Calculated properties

When MgN2Sn in P3m1, No. 156 is calculated with LAK (remark: doubtful: the gap is so narrow that the bands may be inverted), the electron band mass is 0.09 m0. We ran LDA on GeNiPbTi in Pmn21, No. 31 and found that its calculated energy band gap is 0.0 eV. When MnO8Ta2Zn2 in C2/c, No. 15 is calculated with PBE+U, the formation enthalpy is -2.7 eV per atom. We ran GGA-PBE on AlGaN2 in P3m1 and found that its static k value is 10. Experiment gives unstrained BGeLiO4 (I-4) a volume of 9.99 Å³/atom (diffraction). We ran r2SCAN+D3(BJ) on BGeLiO4 in I-4, No. 82 (-1.2% biaxial strain in the (001) plane) and found that its mean atomic volume is 10 Å3/atom. We ran GGA-PBE on Nb4P8Pd3 in P-4m2, No. 115 (at 9 GPa) and found that its mean atomic volume is 15 Å3/atom. When a 2D sheet of Mo3SeTe7W (+1% biaxial strain in its plane) is calculated with GGA-PBE (remark: doubtful), the electron work function is 3.8 eV. When O6Pb2TiZr in P4mm, No. 99 is calculated with rSCAN, the calculated minimum direct energy gap is 3.301 eV. When BLuRu in P-62m, No. 189 (+2% biaxial strain in the (0001) plane) is calculated with PET-OMAD-S (machine-learned potential), the mean atomic volume is 14 Å3/atom. When Si4TiV2W in Pmm2, No. 25 is calculated with MACE-MPA-0 (machine-learned potential) (remark: doubtful: it relaxed to a cell whose proportions differ from the given one's by over 8%), the frequency of the lowest Γ-point optical mode (negative values denote imaginary frequencies) is -117.3 cm-1. Experiment gives unstrained N5Ta3 (Cmcm) a volume of 12.73 Å³/atom (diffraction). When N5Ta3 in Imm2, No. 44 (-3% biaxial strain in the (001) plane) is calculated with PET-OMAD-S+D3(BJ) (machine-learned potential), the mean atomic volume is 11 Å3/atom. We ran PET-OMat-S (machine-learned potential) on Pd3Cu3Sn2 in R3m and found that its compression modulus is 128 GPa. We ran GGA-PBE on O3PbTi in Amm2, No. 38 and found that its longest Pb bond length in the first coordination shell is 2.619 Å. We ran LDA on TiVO4 in I-4m2 and found that its electronic density of states near the Fermi level (within about 0.2 eV) is 0.512 states/eV per atom, its near-EF spin polarization is 81.05 % and its maximum spin magnetic moment on a single atom is 0.752 μ_B. Experiment gives AlGa3N4 (alloy, P63mc) a band gap of 3.95 eV (film, 106 nm, 300 K, spectroscopic ellipsometry). When AlGa3N4 in P3m1, No. 156 is calculated with rSCAN, the calculated minimum direct energy gap is 2.966 eV. We ran GGA-PBE on BiFe2O6Ru in R3, No. 146 and found that its cell length a is 5.366 Å, its c-axis length is 14.25 Å, its mass per unit volume is 7.259 g/cm3 and its mean nearest-neighbour distance is 2.000 Å. We ran GGA-PBEsol on FeLaO6Sb2 in R3, No. 146 (remark: doubtful) and found that its electron band mass is 6.83 m0. We ran GGA-PBE on Pt7Au in Fm-3m and found that its electronic density of states near the Fermi level (within about 0.2 eV) is 1.517 states/eV per atom. We ran LDA on DyNbS4 in I-4m2 (at 3 GPa) and found that its near-EF spin polarization is -95.60 % and its maximum spin magnetic moment on a single atom is 4.838 μ_B. As measured, GaP (P63mc) has a band gap of 2.19 eV (nanostructure, film, 10 K, photoluminescence excitation). When GaP in P63mc, No. 186 (on the lattice of GaAs) is calculated with PBE0, the calculated energy band gap is 2.1 eV. We ran MACE-MPA-0 (machine-learned potential) on AgCo in P4/nmm, No. 129 and found that its mean atomic volume is 15 Å3/atom. When CuZn in Pmma, No. 51 is calculated with GGA-PBE, the electronic density of states near the Fermi level (within about 0.2 eV) is 0.258 states/eV per atom and the average electron speed at the Fermi level is 11.68 10⁵ m/s. When Ba2CaO9Ti3 in Amm2, No. 38 is calculated with r²SCAN, the calculated energy band gap is 2.6 eV. We ran r²SCAN on Sr2HfTiO6 in C2/m (on the lattice of Sr2HfSnO6) and found that its mean nearest-neighbour distance is 2.136 Å and its Ti-site bond length averaged over the 6 nearest neighbours is 2.000 Å. We ran PET-OMat-S (machine-learned potential) on Ni3PdPt4 in P4mm, No. 99 and found that its isotropic shear modulus μ (Hill approximation) is 72.97 GPa, its Hill-averaged Young's modulus is 196.5 GPa, its single-crystal elastic constant C11 is 288.1 GPa, its single-crystal elastic constant C12 is 181.8 GPa, its single-crystal elastic constant C13 is 179.9 GPa and its single-crystal elastic constant C33 is 259.8 GPa. We ran SevenNet-l3i5 (machine-learned potential) on YInAlN3 in P21 and found that its mean atomic volume is 15 Å3/atom. We ran r²SCAN on LuCdGe in P63mc and found that its electronic density of states near the Fermi level (within about 0.2 eV) is 0.354 states/eV per atom. When Pb2HfTiO6 in Amm2 is calculated with GGA-PBE, the formation enthalpy is -2.5 eV per atom. When MgO4SnZn2 in P3m1, No. 156 is calculated with r²SCAN, the electron band mass is 0.49 m0. When Hg3S2Se in P3m1, No. 156 (at 4 GPa) is calculated with vdW-DF2, the calculated energy band gap is 0.0 eV. When C5Si3 in P-43m, No. 215 (-1.5% biaxial strain in the (001) plane) is calculated with WC, the frequency of the lowest Γ-point optical mode (negative values denote imaginary frequencies) is 376.7 cm-1. When a 2D sheet of HfSe4Zr (+1% biaxial strain in its plane) is calculated with PET-MAD-S 1.6 (machine-learned potential), the strain-induced change in total energy is 2.040 meV atom⁻¹ and the mean in-plane 2D stress (positive = tensile) is 0.773 N/m.